Simulation summary

InO₆Sc₃ (Cm) was studied in DFT (r2SCAN), where its mean atomic volume equals 12.4 A^3/atom. Within WC, CsCl-type GeTe is found to have a calculated band gap E_g of 0.00 eV. When GeTe (distorted rock salt, R3m) is measured, the band gap is 0.6 eV. AgCd₂GaS₄ (Pmn2₁) (-3.6% uniaxial strain parallel to [001]) was studied in DFT (r2SCAN), where its average electron effective mass equals 0.17 m_0. PtSe₂Te₂Ti (P3m1) was studied in MS-B86bl, where its electronic density of states near the Fermi level (within about 0.2 eV) equals 0.299 states/eV per atom. Within HSE06+D3, C₆H₁₈Cl₄P₂Si (P2₁/c) (at 0.5 gigapascals) is found to have a calculated lowest direct bandgap of 5.636 eV. Cd2SiTe4 (I-42m) was studied in DFT (r2SCAN) (remark: without LO-TO splitting), where its highest-frequency Γ mode without LO–TO splitting equals 362 cm-1. IrPd2 (I4/mmm) (at 4 GPa) was studied in DFT (r2SCAN), where its mean atomic volume equals 14.5 A^3/atom. CdS₂Te₂Zn₃ (R3m) was studied in PET-MAD-S 1.6 (machine-learned potential), where its bulk modulus K equals 54 GPa.